First-principles data

With PET-OMAD-S (machine-learned potential), we obtain for TaVS$_5$ (No. 107) (remark: without LO-TO splitting) a highest-frequency Γ mode without LO–TO splitting of 511 cm-1.
With MACE-MPA-0 (machine-learned potential), we obtain for Pt2PdNiSi4 (Pm) (remark: without LO-TO splitting) a highest-frequency Γ mode without LO–TO splitting of 390 cm-1.
Calculations on ordered Hg$_{0.5}$Zn$_{0.5}$S (No. 156) with LDA (remark: without LO-TO splitting) yield a highest-frequency Γ mode without LO–TO splitting of 338 cm-1.
Calculations on ScAlO$_3$ (No. 161) with MACE-MPA-0 (machine-learned potential) (remark: without LO-TO splitting) yield a highest-frequency Γ mode without LO–TO splitting of 694 cm-1.
With r2SCAN, we obtain for a 2D form of IrBr$_3$ (remark: without LO-TO splitting) a highest-frequency Γ mode without LO–TO splitting of 223 cm-1.
With PBE+D3(BJ), we obtain for cubic perovskite RbPbBr$_3$ (remark: without LO-TO splitting) a highest-frequency Γ mode without LO–TO splitting of 108 cm-1.
Calculations on In$_2$BP$_2$As (No. 44) with PBEsol (remark: without LO-TO splitting) yield a highest-frequency Γ mode without LO–TO splitting of 698 cm-1.
Calculations on ordered Sn$_{0.2}$Si$_{0.8}$C (No. 156) (biaxially strained by -0.8% in the (0001) plane) with PET-OMAD-S (machine-learned potential) (remark: without LO-TO splitting) yield a highest-frequency Γ mode without LO–TO splitting of 907 cm-1.
Experimentally, unstrained HgSe (F-43m) has a highest zone-centre phonon of 133 cm⁻¹ (90 K, Raman scattering). With r2SCAN, we obtain for zinc-blende HgSe (+2.4% (001) biaxial strain, out-of-plane dimension fixed) (remark: without LO-TO splitting) a highest-frequency Γ mode without LO–TO splitting of 102 cm-1.
Calculations on WRuN$_2$ (No. 25) with PET-OMat-S (machine-learned potential) (remark: without LO-TO splitting) yield a highest-frequency Γ mode without LO–TO splitting of 494 cm-1.
With PET-OMat-S (machine-learned potential), we obtain for MoSi$_2$C$_3$ (No. 186) (remark: without LO-TO splitting) a highest-frequency Γ mode without LO–TO splitting of 789 cm-1.
With optB88-vdW, we obtain for Y4PN3 (Pm-3m) (remark: without LO-TO splitting) a highest-frequency Γ mode without LO–TO splitting of 421 cm-1.
With GFN1-xTB (tight binding), we obtain for Ge$_5$Si (No. 156) (biaxially strained by +2.25% in the (11$\bar{2}$0) plane) (remark: without LO-TO splitting) a highest-frequency Γ mode without LO–TO splitting of 304 cm-1.
Calculations on NbMo$_3$C$_2$N$_2$ (No. 156) with PET-MAD-S 1.6 (machine-learned potential) (remark: without LO-TO splitting) yield a highest-frequency Γ mode without LO–TO splitting of 624 cm-1.
Calculations on ordered In$_{0.5}$Ga$_{0.5}$Se (No. 187) with PET-OMAD-S+D3(BJ) (machine-learned potential) (remark: without LO-TO splitting) yield a highest-frequency Γ mode without LO–TO splitting of 293 cm-1.
Calculations on B2 RuAl (at 3 GPa) with r2SCAN (remark: without LO-TO splitting) yield a highest-frequency Γ mode without LO–TO splitting of 333 cm-1.
With PBEsol, we obtain for L12 Ni$_3$Mn (remark: without LO-TO splitting) a highest-frequency Γ mode without LO–TO splitting of 300 cm-1.
Calculations on a sheet of SnGeSe2 (+2% uniaxial strain along a shortest lattice vector, other dimensions held) with MACE-MPA-0 (machine-learned potential) (remark: without LO-TO splitting) yield a highest-frequency Γ mode without LO–TO splitting of 217 cm-1.
Calculations on CuPt-ordered In$_{0.5}$Ga$_{0.5}$Sb (No. 160) (-2% [11$\bar{2}$0] uniaxial strain) with PET-OMat-S (machine-learned potential) (remark: without LO-TO splitting) yield a highest-frequency Γ mode without LO–TO splitting of 195 cm-1.
Calculations on GaYN$_2$ (No. 156) with PET-OMAD-S (machine-learned potential) (remark: without LO-TO splitting) yield a highest-frequency Γ mode without LO–TO splitting of 680 cm-1.
Calculations on CsW$_2$S$_6$ (No. 227) with PET-MAD-S 1.6 (machine-learned potential) (remark: without LO-TO splitting) yield a highest-frequency Γ mode without LO–TO splitting of 483 cm-1.
With PBEsol, we obtain for YScGa2N4 (R-3m) (remark: without LO-TO splitting) a highest-frequency Γ mode without LO–TO splitting of 627 cm-1.
In the lab, NaCl (Fm-3m) shows a highest zone-centre phonon of 164 cm⁻¹ (film, far-infrared transmission). With PBEsol, we obtain for rock-salt NaCl (in the unit cell of AgCl) (remark: without LO-TO splitting) a highest-frequency Γ mode without LO–TO splitting of 206 cm-1.
With PBE, we obtain for ordered Mg$_{0.5}$Zn$_{0.5}$O (No. 156) (+3% (0001) biaxial strain, out-of-plane dimension fixed) (remark: without LO-TO splitting) a highest-frequency Γ mode without LO–TO splitting of 481 cm-1.